Computed values

monoclinic PtPdSi2 (No. 11), (010) in-plane biaxial strain of +3.6% / optB88-vdW / volume: 16 Å³ per atom
monoclinic tin sesquiselenide (Sn2Se3) (No. 15) / PET-OMat-S (machine-learned potential) / volume: 29 Å³ per atom
trigonal CsMgIrCl6 (No. 149) / PBEsol / volume: 29 Å³ per atom
LaTaN2O (P4mm) / LDA / volume: 13 Å³ per atom
monoclinic YIrAgAl5 (No. 12), -2% axial strain in the [010] direction / r2SCAN / volume: 18 Å³ per atom
triclinic C14N2H6SeS (No. 1), under 1.5 GPa / r2SCAN+D3(BJ) / volume: 10 Å³ per atom
orthorhombic Sn2Pb3Si3 (No. 38) / PET-MAD-S 1.6 (machine-learned potential) / volume: 31 Å³ per atom
orthorhombic Mg3HfTi2Ag6 (No. 65), -2% axial strain in the [100] direction / PBEsol / volume: 17 Å³ per atom
rhombohedral ScCsSe2 (No. 166) / PBEsol / volume: 28 Å³ per atom
monoclinic Bi2TaAsO8 (No. 13) / SevenNet-l3i5+D3(BJ) (machine-learned potential) / volume: 15 Å³ per atom
scheelite SrWO4 (I41/a), -3.6% biaxial strain in the (110) plane / PBEsol / volume: 14 Å³ per atom
monoclinic C4HN5 (No. 14) / r2SCAN+D3(BJ) / volume: 12 Å³ per atom [lab value: volume 12.52 Å³/atom (110 K, diffraction)]
CdRuNi2C (P4/mmm), +1.5% uniaxial strain along [100] / r2SCAN / volume: 12 Å³ per atom
TiMoCo6 (Fm-3m) / PET-OMat-S (machine-learned potential) / volume: 11 Å³ per atom
monoclinic Ag3Cu5 (No. 8) / HSE06 / volume: 14 Å³ per atom
hexagonal Ba4Ir2AuZn (No. 187) / PBEsol / volume: 36 Å³ per atom